With DFT (PBE), we obtain for a Mo substitutional on W (Mo_W) in α-WSi2 (substituted fraction x = 1/9) a ΔE_sub of -0.48 eV.
With DFT (PBE), we obtain for the (0001) surface of C40 TaSi2 (P6222) (8.7 Å film) an electron work function of 4.34 eV. Experiment gives TaSi2 (P6222) a work function of 4.71 eV (298 K).
Calculations on BaSrBiNbO6 (I-4) with DFT (PBEsol) (remark: doubtful: the cell and its end members may not have kept one structure) yield a ΔE_mix vs. I4/m Ba2BiNbO6 and I4/m Sr2BiNbO6 of 0.436 meV/atom.
With MACE-MPA-0 (machine-learned potential), we obtain for corundum-type Ga2O3 an average volume per atom of 10.0 A^3/atom. Experiment gives Ga2O3 (C2/m) a volume of 10.44 Å³/atom (273 K, diffraction).
Calculations on Au substituting for Cd in CdS (R3m) (under -0.75% of biaxial strain in the (111) plane, 1 in 16) with r2SCAN meta-GGA yield a ΔE_sub of 2.78 eV.
Calculations on 2H-WTe2 with optB88-vdW yield a calculated band gap Eg of 0.80 eV. Measurements on WTe2 (1T' monolayer, Pmn21) find a band gap of 0.06 eV (monolayer, film, ARPES).
Calculations on a neutral missing C atom (v_C) in rhombohedral TiC (R-3m) (32-atom supercell at +3% equibiaxial strain parallel to (111), C-rich growth conditions) with DFT (PBEsol) yield an E_form of 0.79 eV.
With DFT (PBEsol), we obtain for an Ag substitutional on Na (Ag_Na) in rock-salt NaF (Fm-3m) (substituted fraction x = 1/16) a length of lattice vector a of 4.668 Å, an average of the 6 shortest interatomic distances from the doping site of 2.415 Å and an atomic volume change ΔΩ/Ω0 of 1.454 %.
With r2SCAN meta-GGA, we obtain for a 2D slab of ZnMnCl4 a net spin moment of 0.83 μB per atom.
Calculations on a W substitutional on Mo (W_Mo) in orthorhombic MoTi3CN3 (Amm2) (substituted fraction x = 1/4) with DFT (PBEsol) yield a length of lattice vector a of 2.992 Å, a unit cell dimension b of 6.004 Å, a c lattice constant of 8.524 Å, an average of the 6 shortest interatomic distances from the doping site of 2.134 Å and an atomic volume change ΔΩ/Ω0 of 0.088 %.
With DFT (PBE), we obtain for monoclinic Sn3SiO8 (C2) (remark: doubtful) a hole effective mass (harmonic mean over directions) of 6.438 m₀.
Calculations on Ba4ZrTiSn2O12 (I4/mmm) with MACE-MPA-0+D3(BJ) (machine-learned potential) yield a formation enthalpy of -2.92 eV/atom.